Simulation summary

With DFT (PBE), we obtain for Al1 Co1 Ru1 Ta1 [#99] (P = 4 GPa) a V/N of 13.8 A^3/atom.
With EAM (force field), we obtain for CoCu3 [P-6m2] (remark: without LO-TO splitting) a maximum zone-center phonon frequency (no LO-TO splitting) of 279 1/cm.
With HSE06@PBE, we obtain for rutile SnO2 [P42/mnm] (+2.4% shear strain between [001] and [100]) a computed minimum direct energy gap of 2.720 eV. In the lab, unstrained SnO2 (rutile, P42/mnm) shows a band gap of 3.8 eV (powder, UV-vis-NIR diffuse reflectance).
With DFT (PBE), we obtain for As1 Mn2 P1 [#26] (biaxial ε∥ = +0.75%, (001) plane) a maximum distance from As to its first-shell neighbors of 2.462 Å and an out-of-plane strain normal to (001) of -0.470 %.
With DFT (PBEsol), we obtain for Bi7 Pt4 Sb1 [#146] (biaxial ε∥ = +0.8%, (0001) plane) an out-of-plane strain normal to (0001) of -0.989 %.
With DFT (PBEsol), we obtain for Al10 Cu4 Ru1 [#166] (biaxial ε∥ = +1.6%, (0001) plane) a cell parameter a of 4.122 Å, a length of lattice vector c of 49.58 Å, a D_calc of 4.268 g/cm3, an average nearest-neighbour interatomic distance of 2.489 Å, a shortest Cu–neighbor distance in the first coordination shell of 2.475 Å and a maximum distance from Cu to its first-shell neighbors of 2.548 Å.
With RPBE, we obtain for Ga2NP [P3m1] (remark: doubtful: it includes the strain energy of another functional's geometry) an enthalpy of formation of -0.04 eV per atom.
Calculations on Cd1 F1 H1 [#216] with GW (G0W0@PBE) yield a computed band gap of 3.35 eV.
With vdW-DF-C09, we obtain for WC [R3m] (-3.6% biaxial strain in the (0001) plane) a V/N of 9.9 A^3/atom. In the lab, unstrained WC (P-6m2) shows a volume of 10.38 Å³/atom (diffraction).
Calculations on Ge1 N8 Si5 [#166] (P = 12 GPa) with PET-OMAD-S (machine-learned potential) yield a V/N of 8.3 A^3/atom.
Calculations on MgPbSe2 [R3m] with RPBE+U (remark: without LO-TO splitting) yield a maximum zone-center phonon frequency (no LO-TO splitting) of 241 1/cm.
Calculations on LaNdH6 [R-3m] with PET-OMat-S (machine-learned potential) yield a G_VRH of 30.93 GPa, a Young's modulus E in the Hill approximation of 82.02 GPa, an elastic stiffness constant C11 of 160.8 GPa, an elastic stiffness constant C12 of 49.24 GPa, an elastic stiffness constant C13 of 25.24 GPa and an elastic stiffness constant C33 of 186.2 GPa.
With DFT-LDA, we obtain for a sheet of GaS (remark: doubtful) a directionally averaged hole effective mass (harmonic mean) of 3.291 m_0.
Calculations on Mg1 O2 Zn1 [#115] with DFT (PBE) yield a computed band gap of 1.89 eV. When Mg1 O2 Zn1 (alloy, P63mc) is measured, the band gap is 4.5 eV (film).
With DFT (PBEsol), we obtain for manganese disulfide [#62] (+1.6% (001) biaxial strain, out-of-plane dimension fixed) a density of electronic states g(E) within roughly 0.4 eV on either side of the Fermi level of 0.439 states/eV per atom, a maximum atom-resolved spin moment of 2.213 Bohr magnetons, a strain energy of 4.519 meV atom⁻¹ and an average in-plane stress (σxx + σyy)/2 (tensile > 0) of 2.801 GPa. As measured, unstrained MnS2 (pyrite, Pa-3) has an ordered moment of 5 μB (for Mn).
With GFN1-xTB (tight binding), we obtain for C8 Si7 Ta1 [#156] a density of electronic states g(E) within roughly 0.4 eV on either side of the Fermi level of 0.193 states/eV per atom.
Calculations on Ag1 In2 Sn2 [#42] with TPSS yield an enthalpy of formation of 0.03 eV per atom.
With DFT (PBEsol), we obtain for C1 N2 Ti3 [#71] (biaxial ε∥ = -1.2%, (010) plane) a V/N of 9.3 A^3/atom.
With MACE-MPA-0 (machine-learned potential), we obtain for Ge1 Si7 Ta2 W2 [#6] a bulk modulus B of 232 GPa.
With MACE-MPA-0 (machine-learned potential), we obtain for S2 Se2 V1 W1 [#187] (remark: doubtful: it includes the strain energy of another functional's geometry) an enthalpy of formation of -0.72 eV per atom.
Calculations on As2 Au1 K5 [#194] (biaxial ε∥ = +0.8%, (10-10) plane) with DFT (PBEsol) yield a CBM effective mass of 0.23 m_0.
Calculations on Co1 Fe1 Pd1 [#107] with DFT (PBEsol) (remark: doubtful) yield a density of electronic states g(E) within roughly 0.2 eV on either side of the Fermi level of 0.868 states/eV per atom.
Calculations on CrNiSe2 [P-3m1] (at 7.5 GPa) with DFT (PBEsol) yield a dilatation ΔV/V of -5.932 %.
Calculations on hexagonal Na3Sb [P63/mmc] with DFT-LDA yield a V/N of 27.4 A^3/atom. When it is measured, the volume is 29.48 Å³/atom (diffraction).
Calculations on BaTaO3 [Pm-3m] with MS2 yield a density of electronic states g(E) within roughly 0.2 eV on either side of the Fermi level of 0.243 states/eV per atom.
With DFT (PBE), we obtain for As5 Ga8 Sb3 [#8] (uniaxial [001] strain of +1.5%, laterally clamped) an average nearest-neighbour interatomic distance of 2.534 Å, a shortest As–neighbor distance in the first coordination shell of 2.479 Å and a maximum distance from As to its first-shell neighbors of 2.580 Å.
With PBE+D3(BJ), we obtain for WMoS4 [P-6m2] (+0.75% biaxial strain in the (0001) plane) a lowest optical phonon frequency at Γ (imaginary shown as negative) of 32.10 1/cm and an average electronic part of the relative permittivity of 12.28.
Calculations on indium monosulfide [#194] (in the unit cell of InSe) with DFT-LDA yield a directionally averaged hole effective mass (harmonic mean) of 0.159 m_0, a G_VRH of 8.72 GPa, a Young's modulus E in the Hill approximation of 20.15 GPa, an elastic stiffness constant C11 of 58.98 GPa and an elastic stiffness constant C12 of 13.07 GPa.
With DFT (PBE), we obtain for FePtPdNi [Pmmm] (-3.6% biaxial strain in the (010) plane, other dimensions held) a magnetic moment of 1.16 μB per atom.
With r²SCAN+D4, we obtain for As2 Ca1 Mg2 [#164] a V/N of 23.1 A^3/atom. Experimentally, As2 Ca1 Mg2 (P-3m1) has a volume of 23.26 Å³/atom (diffraction).
Calculations on Co6 Hf1 Si6 Zr2 [#12] (biaxial ε∥ = +3%, (100) plane) with DFT (PBE) yield a density of electronic states g(E) within roughly 0.4 eV on either side of the Fermi level of 0.697 states/eV per atom, a strain energy of 22.80 meV atom⁻¹ and an average in-plane stress (σxx + σyy)/2 (tensile > 0) of 8.213 GPa.
With MACE-MPA-0 (machine-learned potential), we obtain for Ge1 Mg2 S6 Ti1 [#146] a bulk modulus B of 62 GPa.